First-principles data

## NiTe (I4/m)
SevenNet-l3i5 (machine-learned potential) results
average volume per atom: 20 A^3/atom
measured: NiTe (P63/mmc): volume 18.45 Å³/atom (diffraction)

## BaCaTi2O6 (#25), -1.2% biaxial strain in the (100) plane
evGW@r²SCAN results
computed E_g: 4.8 eV

## Sr2Cu2Al (#166), -2.4% biaxial strain in the (0001) plane
r²SCAN+SOC results
average volume per atom: 28 A^3/atom

## MgSc3Pt2 (#123)
LDA results
mean density of states in a window of roughly ±0.2 eV centred on E_F: 0.780 states/eV per atom

## Zr4Pd5In (#123), -1% uniaxial strain along [110]
PBEsol results
computed E_g: 0.0 eV

## Mo2Cu3 (#129), on the lattice of Ta2Cu3
MS-PBEl results
real refractive index (193 nm): 1.007
optical constant k at λ = 193 nm: 2.071

## VRhPd6 (#123)
PBEsol results
mean density of states in a window of roughly ±0.4 eV centred on E_F: 1.376 states/eV per atom
max. atomic spin moment m_s: 0.398 μB

## In2AlBP4 (#38)
r2SCAN results
unit cell dimension a: 3.833 Å
b lattice parameter: 7.661 Å
cell length c: 11.14 Å
mass density: 3.971 g/cc
average nearest-neighbor distance: 2.235 Å

## Ga2Hf2O7 (#12)
BLYP results
directionally averaged hole effective mass (harmonic mean): 1.817 mₑ

## Hf4ZrTiN4O6 (#8), at 4 GPa
PBEsol results
median optical transition energy E_med: 6.586 eV

## CoNi (#164)
TASK results
mean density of states in a window of roughly ±0.2 eV centred on E_F: 0.863 states/eV per atom
Fermi-surface average of v_F: 3.483 10⁵ m/s
DOS spin polarization near E_F: -72.17 %
max. atomic spin moment m_s: 1.848 μB
measured: CoNi (alloy, Fm-3m): ordered moment 1.8 μB (for Co, neutron diffuse scattering)

## CoRu5 (#38)
HSE06 results
computed E_g: 0.0 eV

## Ba3FeNb2O9 (#164)
r2SCAN results
magnetic moment per atom: 0.3 μB/atom

## Hf4AuCdC2 (#187), on the lattice of Hf4AuZnC2
PBEsol results
mean density of states in a window of roughly ±0.2 eV centred on E_F: 0.515 states/eV per atom

## C12H24N2Se2 (#2)
PBEsol+D3(BJ) results
directionally averaged hole effective mass (harmonic mean): 8.961 mₑ

## SiH8 (#119), at 0.5 GPa
LDA results
remark: without LO-TO splitting
highest-frequency Γ mode without LO–TO splitting: 4053 cm^-1

## BaAl4 (#139), -1.5% biaxial strain in the (001) plane
PBEsol results
average volume per atom: 22 A^3/atom

## Zn2Pd3Pt3 (#47)
PBEsol results
average volume per atom: 14 A^3/atom

## Lu2TeS (#166)
HSE06 results
C13: 58.24 GPa
C33: 139.7 GPa
C44: 59.79 GPa
Poisson's ratio ν_H in the Hill approximation: 0.314
polycrystalline longitudinal sound velocity: 3.782 km/s
shear sound speed (polycrystalline): 1.970 km/s

## RbYbS2 (P63/mmc)
r2SCAN results
C13: 25.61 GPa
C33: 91.69 GPa
C44: 28.20 GPa
Poisson's ratio ν_H in the Hill approximation: 0.241
polycrystalline longitudinal sound velocity: 4.203 km/s
shear sound speed (polycrystalline): 2.456 km/s

## In2Si2O7 (Fd-3m)
HSE06 results
computed minimum direct energy gap: 4.305 eV

## Ti2PBi (P63/mmc)
HSE06 results
mean density of states in a window of roughly ±0.2 eV centred on E_F: 0.271 states/eV per atom

## V3NbFe2 (#123)
LDA results
magnetic moment per atom: 0.2 μB/atom

## Pb2Si3O8 (#12)
r²SCANh results
computed minimum direct energy gap: 4.721 eV

## Hf2VS6 (R-3)
r²SCAN+rVV10 results
DOS spin polarization near E_F: 93.04 %
max. atomic spin moment m_s: 1.206 μB

## LuPd3B (Pm-3m)
LDA+U results
computed E_g: 0.0 eV

## Ti2NiSi2 (P4/mbm)
HSE06 results
remark: without LO-TO splitting
highest-frequency Γ mode without LO–TO splitting: 488 cm^-1

## MnPd2Al4 (#166), spins alternating (10-11) planes
r2SCAN results
magnetic moment per atom: 0.0 μB/atom

## Sr2CaMgCl8 (#65), +2% biaxial strain in the (100) plane, other dimensions held
MN12-SX results
computed minimum direct energy gap: 5.700 eV

## AuRhGeS4 (#74), -1.5% biaxial strain in the (100) plane
HSE06 results
computed E_g: 1.4 eV

## Na2VS2F (#12)
r2SCAN results
max. atomic spin moment m_s: 1.664 μB

## CaMn2O8 (#164)
HSE06+D3(BJ) results
electron band mass: 1.68 mₑ